compound	symmetry	system	theory	result	observed
Hf<sub>6</sub>CoP<sub>2</sub>	P31m, no. 157	-	r2SCAN meta-GGA	lattice constant a 7.304 Å; lattice constant c 3.473 Å	-
MgCd<sub>4</sub>S<sub>5</sub>	I-4m2, no. 119	I dopant on a S site (site 2 of 3), 1-in-15 replacement	r2SCAN meta-GGA	lattice constant a 4.182 Å; lattice constant c 29.49 Å; mean distance from the doped site to its 4 nearest neighbours 3.001 Å; change in volume per atom 3.914 %	-
Ba2Mg3In4Al	P-4m2	-	r2SCAN meta-GGA	lattice constant a 4.801 Å; lattice constant c 12.45 Å	-
Sc2InAl2N5	Imm2	-	HSE06 hybrid DFT	lattice constant a 3.056 Å; lattice constant b 4.419 Å; lattice constant c 15.34 Å; density 5.269 g/cm³; mean distance to the nearest neighbour 2.111 Å; shortest distance between two atoms 2.015 Å	-
NbWRuCo<sub>5</sub>	Pmm2, no. 25	-	r2SCAN meta-GGA	lattice constant a 3.619 Å; lattice constant b 3.651 Å; lattice constant c 7.253 Å	-
D022 NbAl<sub>3</sub>	-	Na dopant on an Al site (site 2 of 2), x_Na = 3.7%	r2SCAN meta-GGA	lattice constant a 3.839 Å; lattice constant c 8.682 Å; mean distance from the doped site to its 12 nearest neighbours 2.869 Å; change in volume per atom 1.460 %	-
Mn<sub>4</sub>Fe<sub>2</sub>PtNi<sub>3</sub>	P4mm, no. 99	-	DFT (PBEsol)	lattice constant a 2.846 Å; lattice constant c 14.07 Å; density 10.23 g/cm³; mean distance to the nearest neighbour 2.426 Å; shortest distance between two atoms 2.379 Å	-
MgLa<sub>4</sub>Ru	F-43m, no. 216	-	r2SCAN meta-GGA	lattice constant a 14.32 Å	a = 14.336 Å (powder X-ray diffraction)
L12 TaCo<sub>3</sub>	-	-	r2SCAN meta-GGA	lattice constant a 3.602 Å	a = 3.647 Å (α, Cu3Au type, metastable phase, X-ray diffraction)
Sc<sub>3</sub>Pt<sub>7</sub>Si<sub>4</sub>	P-1, no. 2	-	r2SCAN meta-GGA	lattice constant a 3.908 Å; lattice constant b 7.765 Å; lattice constant c 8.181 Å	-
Ga<sub>2</sub>PSb	I-42d, no. 122	-	HSE06 hybrid DFT	lattice constant a 5.805 Å; lattice constant c 11.51 Å; density 5.003 g/cm³; mean distance to the nearest neighbour 2.451 Å; shortest distance between two atoms 2.389 Å	-
CsMo3S3	P63/m	-	r2SCAN meta-GGA	lattice constant a 9.417 Å; lattice constant c 4.428 Å; density 5.047 g/cm³; mean distance to the nearest neighbour 2.651 Å; shortest distance between two atoms 2.488 Å	a = 9.27, c = 4.419 Å (Tl2Mo6Se6 type, powder, X-ray diffraction)
Ba<sub>2</sub>MgO<sub>3</sub>	C2/c, no. 15	S dopant on an O site (site 1 of 4), 1-in-12 replacement	r2SCAN meta-GGA	lattice constant a 6.238 Å; lattice constant b 11.35 Å; lattice constant c 12.80 Å; mean distance from the doped site to its 2 nearest neighbours 2.361 Å; change in volume per atom 6.591 %	-
C15 Mg<sub>2</sub>Th	-	-	DFT (PBEsol)	lattice constant a 8.460 Å	a = 8.57 Å (β, MgCu2 type)
HfTeSe<sub>4</sub>	C2/m, no. 12	-	r2SCAN+D3(BJ)	lattice constant a 13.99 Å; lattice constant b 3.835 Å; lattice constant c 6.790 Å	-
Ca<sub>2</sub>Ni<sub>6</sub>GeC	R-3m, no. 166	Co dopant on a Ni site, 1-in-24 replacement	r2SCAN meta-GGA	lattice constant a 5.285 Å; lattice constant c 17.19 Å; mean distance from the doped site to its nearest neighbour 1.848 Å; change in volume per atom -0.127 %	-
CaMg<sub>5</sub>Pt<sub>6</sub>	Cmmm, no. 65	Cd dopant on a Mg site (site 2 of 3), 1-in-15 replacement	r2SCAN meta-GGA	lattice constant a 4.261 Å; lattice constant b 12.80 Å; lattice constant c 7.186 Å; mean distance from the doped site to its 12 nearest neighbours 2.908 Å; change in volume per atom 0.427 %	-
C15 ZrCo2	Fd-3m	Y substituting for Zr, 1 in 8	r2SCAN meta-GGA	lattice constant a 6.866 Å; mean distance from the doped site to its 16 nearest neighbours 2.916 Å; change in volume per atom 1.116 %	-
TiVRu	I4mm, no. 107	W dopant on a Ti site, 1-in-9 replacement	r2SCAN meta-GGA	lattice constant a 3.012 Å; lattice constant c 9.327 Å; mean distance from the doped site to its 14 nearest neighbours 2.820 Å; change in volume per atom -0.088 %	-
HfNbZn<sub>2</sub>	P4/mmm, no. 123	Ta dopant on a Hf site, 1-in-8 replacement	r2SCAN meta-GGA	lattice constant a 4.122 Å; lattice constant c 3.913 Å; mean distance from the doped site to its 12 nearest neighbours 2.836 Å; change in volume per atom -0.732 %	-
CaY<sub>8</sub>	I4/mmm, no. 139	-	r2SCAN meta-GGA	lattice constant a 10.90 Å; lattice constant c 5.153 Å; density 4.075 g/cm³; mean distance to the nearest neighbour 3.536 Å; shortest distance between two atoms 3.515 Å	-
monoclinic Pt1 Se3 Te1 V1	Pm, No. 6	-	r2SCAN+D3(BJ)	lattice constant a 5.998 Å; lattice constant b 3.679 Å; lattice constant c 6.047 Å; density 7.605 g/cm³; mean distance to the nearest neighbour 2.482 Å; β of the conventional cell 92.47 °	-
D022 TaAl3	I4/mmm	Au substituting for Al (site 1 of 2), 1 in 27	r2SCAN meta-GGA	lattice constant a 3.847 Å; lattice constant c 8.525 Å; mean distance from the doped site to its 12 nearest neighbours 2.834 Å; change in volume per atom 0.828 %	-
SrTiO<sub>3</sub>	R-3, no. 148	-	HSE06 hybrid DFT	lattice constant a 5.360 Å; lattice constant c 15.87 Å; density 4.630 g/cm³; mean distance to the nearest neighbour 1.993 Å; shortest distance between two atoms 1.887 Å	SrTiO3 (Pm-3m): density 5.13 g/cm³ (specific gravity)